Simulation summary

Crystal & Symmetry & System & Method & V/N [Å^3/atom] & measured \\
\hline
K$_{2}$HfBr$_{6}$ (potassium hafnium bromide) & P2$_{1}$/c & - & r2SCAN meta-GGA & 33.9 & - \\
Y$_{2}$HfO$_{5}$ (yttrium hafnium oxide) & Cc & - & HSE06 hybrid DFT & 13.6 & - \\
GaCrS$_{3}$ (gallium chromium sulfide) & Pnma & - & GGA-PBE & 21.3 & - \\
CaCdB$_{2}$O$_{5}$ & P$\bar{1}$ & - & r2SCAN meta-GGA & 11.9 & - \\
NaV2Cl6 & R3 & - & r2SCAN+U & 22.5 & - \\
CsPb$_{2}$InO$_{6}$ (cesium lead indium oxide) & Immm & - & r2SCAN+rVV10 & 18.1 & - \\
Ti$_{2}$SnS$_{5}$ (titanium tin sulfide) & C2/m & - & r2SCAN+rVV10 & 21.8 & - \\
Mn$_{2}$Pt$_{4}$HgGa intermetallic & Cmmm & - & GGA-PBE & 15.7 & - \\
SiH$_{2}$F$_{2}$ & P4$_{1}$2$_{1}$2 & - & r2SCAN+D4 & 13.7 & - \\
Na$_{2}$Fe$_{2}$O$_{5}$ (sodium iron oxide) & P4/nmm & - & r2SCAN meta-GGA & 12.4 & - \\
Cs$_{2}$RbI$_{3}$ (cesium rubidium iodide) & P6$_{3}$/mcm & - & HSEsol & 53.5 & - \\
Cs$_{4}$CoSiO$_{6}$ & Amm2 & - & r2SCAN+U & 21.7 & - \\
Pd2CuSi & Cmcm & - & r2SCAN meta-GGA & 13.5 & - \\
AuCOCl & Cmcm & - & HSE06+D3 & 21.4 & - \\
BePO$_{3}$F & P1 & - & r2SCAN meta-GGA & 16.8 & - \\
Ba$_{3}$CaBi$_{2}$ intermetallic & P4/mmm & - & r2SCAN meta-GGA & 42.3 & - \\
Mg$_{4}$PtAu intermetallic & I4/mcm & - & GGA-PBE & 20.1 & - \\
TaPt2Cu & I4/mmm & - & r2SCAN meta-GGA & 14.8 & - \\
BaAuBi & P63/mmc & - & HSE06 hybrid DFT & 33.0 & volume 31.84 Å³/atom (diffraction) \\
BiIrTe (bismuth iridium telluride) & Pmn2$_{1}$ & - & r2SCAN meta-GGA & 24.6 & - \\
YZrSn intermetallic & Pnma & non-spin-polarized & r2SCAN meta-GGA & 26.3 & - \\
Na2HgGa & F-43m & - & r2SCAN meta-GGA & 21.6 & - \\
double perovskite Cs2NaBiF6 & - & - & r2SCAN+rVV10 & 18.7 & volume 19.40 Å³/atom (diffraction) \\
EuNiIr intermetallic & Imma & - & r2SCAN meta-GGA & 17.1 & - \\
Li$_{3}$AgGe (lithium silver germanide) & P6$_{3}$/mmc & - & r2SCAN+rVV10 & 17.0 & - \\
KPtBi intermetallic & Pnma & non-spin-polarized & r2SCAN meta-GGA & 26.4 & - \\
CoOsBe intermetallic & Imma & - & r2SCAN meta-GGA & 10.3 & - \\
Rb$_{2}$Ni$_{2}$MnSe$_{4}$ (rubidium nickel manganese selenide) & Fmmm & - & r2SCAN+rVV10 & 25.1 & - \\
CdFeO$_{3}$ (cadmium iron oxide) & Pnma & - & r2SCAN+U & 10.6 & - \\
Ni3Bi2S2 & Cmcm & no spin & r2SCAN meta-GGA & 18.3 & Ni3Bi2S2 (C2/m): volume 18.28 Å³/atom (diffraction) \\
LuRuO3 & Pnma & - & r2SCAN meta-GGA & 11.1 & - \\
LiBePO4 & Pc & - & HSE06 hybrid DFT & 10.0 & - \\